Calculated properties

Sn<sub>2</sub>As<sub>2</sub>Te<sub>5</sub> (space group No. 164) by HSE06 → theoretical VBM–CBM gap 0.3 eV
TaAu<sub>2</sub> (space group No. 71) by r²SCAN → enthalpy of formation -0.1 eV atom⁻¹
Cu<sub>4</sub>CdZnSn<sub>2</sub>S<sub>8</sub> (space group No. 5) by HSE06 → theoretical E<sub>gap</sub> with SO coupling 1.24 eV, density 4.61 g/cm^3, E<sub>compound</sub> − E<sub>competing</sub> phases 3 meV/atom
NiAs-type titanium monoselenide (space group No. 194) by r²SCAN → theoretical VBM–CBM gap 0.0 eV
ThNi5 (space group P6/mmm) by r²SCAN → shear elastic modulus 71 GPa, Young's modulus E 187 GPa
Sr<sub>3</sub>In<sub>3</sub>Al<sub>2</sub> (space group No. 63), (010) surface by r²SCAN → non-dissociative NH<sub>3</sub> adsorption energy with the r2SCAN functional -0.76 eV
KPr2AgS4 (space group Cmcm) by r2SCAN+rVV10 → bulk modulus B 50 GPa
InGaTe (space group No. 11) by r2SCAN+rVV10 → magnetic moment per atom 0.0 Bohr magnetons per atom
HfZr<sub>3</sub>O (space group No. 221), (100) surface, sites: 1 by RPA, on RPBE's structures → RPA adsorption energy of H -0.79 eV
La<sub>5</sub>Sn<sub>2</sub>Te<sub>2</sub> (space group No. 64) by r²SCAN → max. atomic moment 0.28 μ_B, magnetization 0.00 T, magnitude of the spin polarisation P at the Fermi energy 0.00 %, energy advantage of parallel spin alignment over the best alternative arrangement -14 meV per magnetic atom
Sn2(BF4)F3 (space group Pnma) by r2SCAN+rVV10 → bulk modulus B 21 GPa
SiTeS (space group P21/c) by the RPA on parting layers (on PBEsol's orbitals, with r2SCAN+D4's spacing and relaxation) → RPA interlayer binding energy 11.1 meV Å⁻²
Y<sub>2</sub>TaC<sub>2</sub> (space group No. 15) by r²SCAN → theoretical VBM–CBM gap 0.0 eV
Sr2GaRuO6 (space group C2/m) by r²SCAN → magnetic moment per atom 0.0 Bohr magnetons per atom
sodium chromate (space group No. 63) by r²SCAN → shear elastic modulus 22 GPa, Young's modulus E 57 GPa
Ag<sub>2</sub>GaBSe<sub>4</sub> (space group No. 82), (101) surface by r²SCAN → E<sub>surf</sub> 0.3 J m⁻²
In<sub>5</sub>P<sub>3</sub>Te<sub>3</sub> (space group No. 25) by HSE06 → magnetic moment per atom 0.0 Bohr magnetons per atom
TiSi2-type titanium digermanide by PBEsol → enthalpy of formation -0.5 eV atom⁻¹
ScSbS<sub>3</sub> (space group No. 11) by r2SCAN+D4 → exfoliation energy 14.1 meV Å⁻²
InAsS<sub>4</sub> (space group No. 82) by HSEsol → volume 25 Å^3/atom
half-Heusler ZrCoSb (space group No. 216) by HSE06 → theoretical minimum direct band gap 2.53 eV, theoretical E<sub>gap</sub> with SO coupling 1.55 eV
Dy2Sn2O7 (space group Fd-3m) by r²SCAN → enthalpy of formation -2.9 eV atom⁻¹; vs measured: formation enthalpy -3072 kJ/mol (drop solution calorimetry with the oxides' enthalpies)
Hf<sub>2</sub>CoAl<sub>3</sub> (space group No. 166), (02-21) surface, slab: large by RPBE → DFT-RPBE adsorption energy E<sub>ads</sub> of Cl -2.034 eV
Hg<sub>2</sub>NiTeO<sub>6</sub> (space group No. 148) by r²SCAN → magnetic moment per atom 0.0 Bohr magnetons per atom